Simulation summary

Task: estimate the r2SCAN+rVV10 result for Tl3Ag(SeO3)2 (P-3m1).
Answer: crystallographic density Dx 7.29 g cm⁻³ and E_coh 3.53 eV/atom

Task: estimate the HSE result for KCuZnS2 (I-4m2).
Answer: calculated minimum direct band gap 2.59 eV

Q: What does r²SCAN give for Li3OsO4 (P2/c)?
A: The magnetic moment is 0.38 Bohr magnetons per atom.

Task: estimate the r2SCAN+U result for BaThTi2O6 (P-1).
Answer: cell volume per atom 13.0 Å3/atom

Task: estimate the r²SCAN result for gadolinium orthoborate (GdBO3) (Pnma).
Answer: magnetic moment 0.00 Bohr magnetons per atom
As measured, GdBO3 (C2/c) has a saturation moment per atom of 1.32 μB (powder, 2 K, magnetisation saturated in 9 T).

Task: estimate the r2SCAN+U result for CsCoF4 (P-62m).
Answer: calculated minimum direct band gap 2.43 eV

Task: estimate the r2SCAN+U result for Rb2CuNiF6 (C2).
Answer: crystallographic density Dx 4.91 g cm⁻³

Q: What does HSE give for InAlSe3 (Cc)?
A: The calculated electronic band gap is 2.18 eV.